ytterbium chloride YbCl2 in Pbca by HSE06 -> mean atomic volume 26.1 Å³ per atom; vs lab value: volume = 25.61 Å³/atom (diffraction)
α-Mo3Bi2O12 by r2SCAN -> mean atomic volume 14.1 Å³ per atom; vs lab value: volume = 14.13 Å³/atom (296 K, diffraction)